Q: What does r²SCAN+D3(BJ)-ATM give for high-temperature hexagonal barium aluminum oxide?
A: The lowest optical phonon at the zone centre (negative if imaginary) is 62.80 cm⁻¹, the mean electronic relative permittivity is 2.862, the long-wavelength refractive index (mean over directions) is 1.692 and the birefringence (extraordinary less ordinary index) is 0.011.
As measured, BaAl2O4 (P63) has a refractive index of 1.683 (at 589 nm).

Task: estimate the PET-OMat-S (machine-learned potential) result for tetragonal TaTi2Ru in P4/mmm, no. 123.
Answer: elastic constant C44 76.28 GPa, Poisson's ratio (Hill average) 0.324, longitudinal speed of sound in a polycrystal 5.172 km/s, transverse speed of sound in a polycrystal 2.637 km/s and elastic Debye temperature 348.5 K

Q: What does WC give for Rh2ZnSi in P4/mmm (on the lattice of Rh2ZnAl)?
A: The density of states within about 0.2 eV of the Fermi level is 0.359 states/eV per atom and the mean Fermi velocity is 4.728 10⁵ m/s.

Q: What does mTASK give for triclinic Ag2HgBr2I2 in P1, no. 1?
A: The hole mass (harmonic mean over directions) is 0.861 m_e.

Task: estimate the vdW-DF2 result for tetragonal RbCsMgCl4 in I4mm, no. 107.
Answer: volume 31.7 Å³/atom

Task: estimate the HSE06 result for trigonal TiW2CN2 in P3m1, no. 156 (remark: doubtful: the cells may be in different spin or electronic states, so their differences needn't come from the stated change).
Answer: density of states within about 0.2 eV of the Fermi level 0.255 states/eV per atom

Task: estimate the PET-OMAD-S (machine-learned potential) result for monoclinic Ag2CdSnSe3S in Pm, no. 6.
Answer: formation energy -0.24 eV/atom

Task: estimate the DD-r²SCANH result for rhombohedral Ti2PtNiGe2 in R3m, no. 160 (ε_[0001] = -1%, uniaxial).
Answer: computed band gap 1.15 eV

Q: What does r²SCAN give for monoclinic ordered Mo0.25W0.75O3 in Pm, no. 6 ((001)-plane biaxial strain: +1.6%)?
A: The energy relative to the unstrained cell is 6.341 meV/atom and the mean in-plane stress, positive in tension is 4.455 GPa.

Task: estimate the LDA+SOC result for Fr2KYI6 in Fm-3m.
Answer: lowest optical phonon at the zone centre (negative if imaginary) -26.28 cm⁻¹

Q: What does PBEsol give for tetragonal ordered Mg0.8Zn0.2O in I4/m, no. 87 ((100)-plane biaxial strain: +1.5%)?
A: The energy relative to the unstrained cell is 3.860 meV/atom and the mean in-plane stress, positive in tension is 4.502 GPa.

Q: What does LDA give for L12 Ni3Ge (ε_[111] = -0.8%, uniaxial)?
A: The volume is 10.7 Å³/atom.

Q: What does PET-MAD-S 1.6 (machine-learned potential) give for monoclinic Cs4AuHCl2 in P2/m, no. 10 (+1.5% axial strain along [010] at fixed cross-section)?
A: The lowest optical phonon at the zone centre (negative if imaginary) is 23.77 cm⁻¹.

Q: What does revTPSS give for cubic Bi2Pd in Fm-3m, no. 225?
A: The volume is 25.6 Å³/atom.
Experiment gives Bi2Pd (I4/mmm) a volume of 24.46 Å³/atom (diffraction).

Task: estimate the HSE06 result for rhombohedral GaAsO3 in R3m, no. 160.
Answer: computed smallest direct gap 5.336 eV and hole mass (harmonic mean over directions) 1.942 m_e

Q: What does MACE-MPA-0 (machine-learned potential) give for tetragonal YRhAl5 in P4/mmm, no. 123 (remark: without LO-TO splitting)?
A: The highest zone-center phonon is 351 cm-1.